First-principles data

Compound & Symmetry & Method & Remark & Result & experiment \\
\hline
monoclinic N₂H₉AsO₄ & P2₁/c, #14 & r2SCAN+rVV10 shifted to the HSE06 gap & - & index of refraction at 589 nm almost perpendicular to the ab-plane 1.56; refractive index n at 5° from [100] (λ = 589 nm) 1.58; index of refraction for b-polarized light (589 nm) 1.59 & - \\
cubic ZnPtRhFe & F4̄3m, #216 & DFT (r2SCAN) & - & ε_2^inter(0.5 eV) 25; ε_2^inter(0.75 eV) 18; ε_2^inter(1 eV) 16; ε_2^inter(1.25 eV) 21; ε_2^inter(1.5 eV) 26; ε_2^inter(2 eV) 23 & - \\
CsNbOCl4 & C2 & r2SCAN+rVV10 & - & ΔH_f -2.13 eV/atom & - \\
rhombohedral MnSbS₂ & R3̄m, #166 & DFT (r2SCAN) & - & ε_2^inter(0.5 eV) 51; ε_2^inter(0.75 eV) 25; ε_2^inter(1 eV) 12; ε_2^inter(1.25 eV) 11; ε_2^inter(1.5 eV) 13; ε_2^inter(2 eV) 10 & - \\
tetragonal Fe₇Zn₂O₁₂ & I4₁/amd, #141 & r2SCAN+U & - & ΔE_hull 6 meV atom⁻¹; density 5.21 g/cc & - \\
orthorhombic SnNiCuO₄ & Imma, #74 & r2SCAN+U & - & average spin moment per Cu atom including induced moments 1 Bohr magnetons; average spin moment per Ni atom including induced moments 2 Bohr magnetons & - \\
hexagonal In₃Cu₂Ti₃ & P6̄2m, #189 & DFT (r2SCAN) & - & magnetization 0.004 T; Fermi-level spin polarization -35 % & - \\
monoclinic C₂H₁₀Li₂N₂O₈S₂ & C2/c, #15 & r2SCAN+rVV10 & - & slope of E_g versus pressure 155 meV/GPa; theoretical band gap volume deformation potential -5.45 eV; theoretical rate of change of the minimum vertical gap with the natural logarithm of volume -5.51 eV; inverse volume compressibility 35.2 GPa & - \\
Pd5Ge & C2/m & DFT (r2SCAN) & - & C_abs/V of a small sphere in water (400–700 nm) 18 μm²/μm³; C_abs/V of a small sphere in water (700–1350 nm) 3.9 μm²/μm³ & - \\
monoclinic C₈H₈N₂Se & P2₁/c, #14 & r2SCAN+rVV10 & - & m* of holes at 13° from the normal to (001) 3.6 mₑ; hole eff. mass (b direction) 7.6 mₑ; hole effective mass m_h* at 13° from [100] 40 mₑ & - \\
Ni2B & C2/m & DFT (r2SCAN) & - & rigidity modulus 100 GPa; modulus of elasticity in tension 266 GPa; transverse contraction ratio 0.33; density 8.12 g/cc; inverse volume compressibility 255 GPa; universal anisotropy index (5G_V/G_R + K_V/K_R − 6) 1.2 & Ni2B (CuAl2 type, I4/mcm): density = 7.9 g/cm³; Ni2B (I4/mcm): bulk modulus = 236.8 GPa (powder, high-pressure X-ray diffraction) \\
Sr2Ni5Ge4 & Fmmm & DFT (r2SCAN) & - & spectral width of the indefinite-permittivity range 0.00 eV; average imaginary part of the interband relative permittivity (800–2500 nm) 28 & - \\
tetragonal Ga₄Nb₂Ti & I4/mmm, #139 & DFT (r2SCAN) & - & C_abs/V of a small sphere in water (400–700 nm) 12 μm²/μm³; C_abs/V of a small sphere in water (700–1350 nm) 4.6 μm²/μm³ & - \\
orthorhombic CoMg₄ & Ibam, #72 & DFT (r2SCAN) & metallic, and in good metals electrons carry most of the heat & bulk modulus divided by modulus of rigidity 2.23; longitudinal elastic wave velocity (v_l) 5.33 km s⁻¹; shear wave velocity 2.82 km s⁻¹; average acoustic velocity 3.15 km s⁻¹; Debye temperature 349 K; minimal lattice thermal conductivity (k_min) 0.84 W/(m·K) & - \\
trigonal ordered HfSe₁.₅S₀.₅ & P3̄m1, #164 & r2SCAN+rVV10 & - & B_0 36 GPa & - \\
tetragonal Pt₁₄WNb & P4/mmm, #123 & DFT (r2SCAN) & - & average imaginary part of the interband relative permittivity (800–2500 nm) 73 & - \\
orthorhombic GaCuPtNi & Pmmm, #47 & DFT (r2SCAN) & - & free-carrier plasma energy without interband screening 4.15 eV; lowest principal unscreened plasma frequency 3.42 eV; lowest plasmon frequency 17.14 eV; Q_LSP (−ε′/ε″) at 633 nm 0.35; solar absorptance α_s (opaque) 36 %; luminous transmittance T_lum for a 10 nm thin film 22 % & - \\
tetragonal In₃MnCl₅ & I4/mcm, #140 & r2SCAN+U+rVV10 shifted to the HSE06 gap & - & theoretical absorption onset relative to the band gap 0.01 eV; direct absorption onset at α = 10 μm⁻¹ 3.52 eV; α_direct at λ = 589 nm 0.00 per μm; ideal solar cell efficiency for a 0.5 μm thick absorber with direct absorption only 11.8 % & - \\
tetragonal BiLa₂CaN & P4/mmm, #123 & r2SCAN+rVV10 & - & DOS at the Fermi level (SOC included) 0.64 per eV per atom & - \\
orthorhombic Sn₃Pd₂RhScLa₂ & Amm2, #38 & DFT (r2SCAN) & - & free-carrier plasma energy without interband screening 2.79 eV; lowest principal unscreened plasma frequency 2.32 eV; lowest plasmon frequency 13.28 eV; solar absorptance α_s (opaque) 48 %; luminous transmittance T_lum for a 10 nm thin film 22 %; spectral width of the indefinite-permittivity range 0.00 eV & - \\
monoclinic C₁₆H₁₆ClNO₄ & Cc, #9 & r2SCAN with spin–orbit coupling & - & magnitude of the valence-band spin splitting 1 meV; conduction band spin-splitting energy 0.00 meV & - \\
cubic CuLi₂Sb & F4̄3m, #216 & DFT (r2SCAN) & - & slope of E_g versus pressure 1.9 meV/GPa; theoretical band gap volume deformation potential -0.11 eV; theoretical rate of change of the minimum vertical gap with the natural logarithm of volume -5.76 eV; inverse volume compressibility 57.3 GPa & - \\
KBaNpO4 & I4mm & DFT (r2SCAN) & - & m_h (∥ ab) 1.8 mₑ & - \\
hexagonal NbPr₃O₄Cl₆ & P6₃/m, #176 & DFT (r2SCAN) & - & d_NN(Nb–O) 1.88 Å; d_NN(Pr–O) 2.38 Å; d_NN(Pr–Cl) 2.92 Å & - \\